DFT results

We ran r2SCAN+rVV10 on TiSnSe<sub>3</sub> (Pnma) and found that its bulk modulus B<sub>0</sub> is 30 GPa.

When half-Heusler LiInSn (no spin) is calculated with r2SCAN+rVV10, the volume per atom is 25 A^3/atom. Experiment gives LiInSn (F-43m) a volume of 24.80 Å³/atom (diffraction).

When NiAs-type magnesium telluride is calculated with r2SCAN+rVV10, the theoretical density is 4.85 g/cc and the energy of cohesion is 3.17 eV/atom. As measured, MgTe (phase not stated) has a cohesive energy of 571 kJ/mol, or 2.96 eV per atom (heats of formation). As measured, MgTe (wurtzite, P63mc) has a density of 3.85 g/cm³.

When the ZrTi<sub>5</sub>N<sub>4</sub> (1 0 0) surface (C2/m) is calculated with r²SCAN, the ΔE_F* (r2SCAN) is -2.305 eV.